Calculated properties

DFT (PBEsol) predicts that BeZn2CdSe4 (space group P-42m) has a volume of 22.2 Å³/atom. hybrid DFT (HSE06) predicts that Sr2Ca2Mg2Sb2AsP (space group Cm, monoclinic) has a volume of 28.7 Å³/atom. DFT (PBEsol) predicts that GePb2Te3 (space group P-3m1, trigonal) has a volume of 30.7 Å³/atom. DFT (PBEsol) predicts that V5W3 (space group Cmmm) has a volume of 13.9 Å³/atom. TM predicts that Cr3Si-type Mo3Al has a volume of 15.1 Å³/atom. vdW-DF2 predicts that BaV2PdO8 (space group P-3) (-1% biaxial strain in the (11-20) plane) has a volume of 15.1 Å³/atom. HSE06+D3 predicts that LuScTe2BrCl (space group Pmm2, orthorhombic) (biaxially strained by -1.5% in the (001) plane) has a volume of 31.2 Å³/atom. DFT (LDA) predicts that ordered Ga0.5Al0.5P (space group Pmn21, orthorhombic) has a volume of 19.9 Å³/atom. DFT (r2SCAN) predicts that V2CuC (space group R-3m) has a volume of 11.3 Å³/atom. HISS+SOC predicts that SrPbSb2O4Cl2 (space group Amm2, orthorhombic) has a volume of 18.6 Å³/atom. CHGNet 0.3.0 (machine-learned potential) gives Co3V2O8 (space group P-1, triclinic) a volume of 12.9 Å³/atom. Experiment gives Co3V2O8 (Cmce) a volume of 11.07 Å³/atom (diffraction). DFT (PBEsol) gives Nb3Pd (space group Cmmm, orthorhombic) a volume of 16.7 Å³/atom.